DFT results

AlKO2 (Fd-3m) by GGA-PBE → conduction-band effective mass 0.44 m0
FeSrO2 (P4/mmm), NM calculation by LDA → average DOS within approximately ±0.4 eV of the Fermi level 1.022 states/eV per atom
TaMoCSi (R3m) by SevenNet-l3i5 (machine-learned potential) → B0 192 GPa
Al2PAs (Pmn21), ε_biax = +0.8% in the (001) plane by PET-OMAD-S (machine-learned potential) → mean atomic volume 22 Å^3/atom
TiN, ε_biax = -2% in the (110) plane by GGA-PBE → mean atomic volume 9 Å^3/atom; vs observed: unstrained TiN (Fm-3m): volume 9.51 Å³/atom (diffraction)
Fe3Pt2Ni3 (P4mm), -4.5% uniaxial strain along [110] by GGA-PBEsol → mean atomic volume 12 Å^3/atom
β-Si3N4 (P63/m), -0.8% uniaxial strain along [0001] by GGA-PBE → average transverse strain 0.142 %
In2SiF6 (Fm-3m) by SevenNet-0 (machine-learned potential) → B0 21 GPa
BaGeO2S (P4/mmm) by MACE-MPA-0 (machine-learned potential) → B0 97 GPa
CSiO4 (F-43m) by r²SCAN → conduction-band effective mass 0.64 m0
epsilon-FeSi (P213) by GGA-PBEsol → polycrystalline shear modulus in the Voigt-Reuss-Hill approximation 149.3 GPa, Hill-averaged Young's modulus 371.0 GPa, single-crystal elastic constant C11 417.6 GPa, single-crystal elastic constant C12 151.7 GPa, single-crystal elastic constant C44 161.3 GPa, Poisson's ratio (Voigt–Reuss–Hill average) 0.243; vs observed: shear modulus 116.5 GPa (ultrasonic interferometry with synchrotron X-rays), Young's modulus 310 GPa, C11 316.7 GPa (single crystal, 300 K), C12 112.9 GPa (single crystal, 292.8 K, ultrasonic pulse-echo), C44 139.2 GPa (single crystal, 6.5 K, ultrasonic pulse-echo)
CuO (P63mc) by MACE-MPA-0 (machine-learned potential) (remark: doubtful: it includes the strain energy of another functional's geometry) → ΔEf -0.6 eV/atom; vs observed: CuO (monoclinic, C2/c): formation enthalpy -157.3 kJ/mol
InScN2 (Pna21) by GGA-PBEsol → calculated bandgap energy 2.0 eV
Hf2NiFeO6 (R3), ε_biax = +4.5% in the (0001) plane by GGA-PBEsol (remark: doubtful) → total energy per atom referenced to zero strain 47.27 meV/atom
AlScGaInO6 (R3), under uniaxial strain of +1.5% in the [0001] direction by GGA-PBE → conduction-band effective mass 0.34 m0
Fe2BaS4 (P6322) by LDA → maximum local spin moment 2.679 μB